crystal; space group; case; measured; method; remark; result
rhombohedral NaAu2AlF6; R-3; -; -; r2SCAN+rVV10; -; ΔHf -2.28 eV/atom
hexagonal Ti3Co2Cu3; P-62m; -; -; r2SCAN+rVV10; -; average DOS within approximately ±0.2 eV of the Fermi level 0.561 states/eV per atom
cubic MgO2; Pa-3; -1.5% biaxial strain in the (001) plane; MgO2 (Pa-3): optical gap = 4.41 eV (nanostructure, UV-Vis absorption); DFT-PBEsol; -; calculated lowest direct band-gap energy E_dir 4.109 eV
tetragonal MoNi2Al; P4/mmm; -; -; BLYP; doubtful; Fermi-surface average of vF 3.297 10⁵ m/s
trigonal SnHgS2; P-3m1; -; -; PET-OMAD-S (machine-learned potential); -; bulk modulus 26 GPa
ScAgGaSn; Pmmm; -; -; DFT-HSE06; -; lowest optical phonon frequency at Γ (imaginary shown as negative) 63.36 1/cm
tetragonal ordered Zr0.5Ti0.5AgSi2; P4mm; -; -; PET-OMAD-S (machine-learned potential); -; bulk modulus 127 GPa
rhombohedral Au3VS3Se; R3m; -; -; DFT-PBEsol; -; atomic volume 24.5 Å³ per atom
monoclinic CdSnBiSb; Cm; -; -; BLYP; -; calculated band gap Eg 0.00 eV
Ti6Al2C; Fm-3m; -; -; MACE-MPA-0 (machine-learned potential); -; bulk modulus 145 GPa
tetragonal Hf3CuZn2; P4/mmm; -; -; r2SCAN+rVV10; -; atomic volume 17.1 Å³ per atom
cubic Ba2BiTaO6; Fm-3m; -; -; MACE-MPA-0 (machine-learned potential); without LO-TO splitting; highest-frequency Γ mode without LO–TO splitting 759 1/cm
VCuAl; P4/nmm; -; -; r2SCAN+SOC; -; average DOS within approximately ±0.2 eV of the Fermi level 0.461 states/eV per atom
monoclinic ordered RaSr0.5Ca0.5Br4; C2/m; -; -; DFT-PBEsol; doubtful; hole effective mass (harmonic mean over directions) 1.015 m0
chalcopyrite CdSnAs2; -; +1.6% biaxial strain in the (110) plane, other dimensions held; -; DFT-PBEsol; without LO-TO splitting; highest-frequency Γ mode without LO–TO splitting 213 1/cm
rhombohedral ordered Cs2Se0.5Te0.5; R-3m; -; -; DFT-r2SCAN; without LO-TO splitting; highest-frequency Γ mode without LO–TO splitting 95 1/cm
triclinic MgInAlSe3S; P1; -; -; PET-OMAD-S (machine-learned potential); -; "S-wave velocity of the polycrystalline material 1.968 km/s; θD from elastic constants 221.0 K"
Gd3ScN; Pm-3m; -; -; MACE-MPA-0 (machine-learned potential); -; lowest optical phonon frequency at Γ (imaginary shown as negative) 84.46 1/cm
tetragonal Pt8NiPd; P4/m; +1.6% biaxial strain in the (001) plane, other dimensions held; -; DFT-HSE06; doubtful; "strain energy per atom 11.93 meV per atom; mean in-plane stress σ∥ (positive = tensile) 7.586 GPa"
MgZnO2; P-4m2; -; -; DFT (LDA); -; "C33 161.0 GPa; C44 73.91 GPa; ν (Hill average) 0.360; aggregate compressional wave velocity VP 6.772 km/s; S-wave velocity of the polycrystalline material 3.169 km/s; θD from elastic constants 472.9 K"
cubic RuCu2Ag; F-43m; -; -; DFT-PBEsol; -; ΔHf 0.53 eV/atom
orthorhombic NiSi2P3; Imm2; +3% uniaxial strain along [100]; -; DFT-r2SCAN; -; atomic volume 17.4 Å³ per atom
cubic Ni4In5Sn3; P-43m; -; -; PBEsol+DMFT; -; calculated band gap Eg 0.00 eV
monoclinic Mg2Ge3O8; C2/m; -; -; PBEsol+D3(BJ); doubtful: it includes the strain energy of another functional's geometry; ΔHf -2.17 eV/atom